Calculated properties

Calculations on LaYSc2O6 (Pmn2_1) with HSE06 yield a lattice constant a of 7.994 Å, a lattice constant b of 5.754 Å, a lattice constant c of 5.541 Å, a density of 5.391 g/cm³, a mean distance to the nearest neighbour of 2.133 Å and a shortest distance between two atoms of 2.077 Å.

Calculations on silver at the tin position (Ag_Sn) (3-fold site) in tritin tetroxide (Sn3O4) (P2_1/c) (substituted fraction x = 1/12) with HSE06 yield a calculated widest gap near the Fermi level of 0.797 eV and a calculated gap between filled and empty levels of 0.000 eV. Measurements on Sn3O4 (P21/c) find a band gap of 2.61 eV (nanostructure, diffuse reflectance).

Calculations on Ca2Au8Sn (P-1) with TASK yield a density of states within about 0.4 eV of the Fermi level of 0.297 states/eV per atom.

With MACE-MPA-0 (machine-learned potential), we obtain for TaRh3 (R-3m) a longitudinal speed of sound in a polycrystal of 5.951 km/s, a transverse speed of sound in a polycrystal of 3.324 km/s and an elastic Debye temperature of 448.0 K.

Calculations on lead at the gallium position (Pb_Ga) in Zn3GaO4 (I-42m) (substituted fraction x = 1/4) with r2SCAN+rVV10 yield a substitution energy of 1.42 eV.

Calculations on Mg2CdZnO4 (P4/mmm) with HSE06 yield a calculated widest gap near the Fermi level of 2.162 eV and a calculated gap between filled and empty levels of 2.162 eV.

Calculations on the (100) surface plane of FeCo3Pd3 (Imm2) (5.3 Å thin film) with PBEsol yield a work function of 4.49 eV.

Calculations on a neutral oxygen vacancy (V_O) (site 1 of 3) in KGaCr2O8 (C2/m) (36-site supercell) with HISS (remark: doubtful: differences from other cells or methods may come from unequal k-meshes, smearings or other settings) yield a largest spin moment on one atom of 1.545 μB.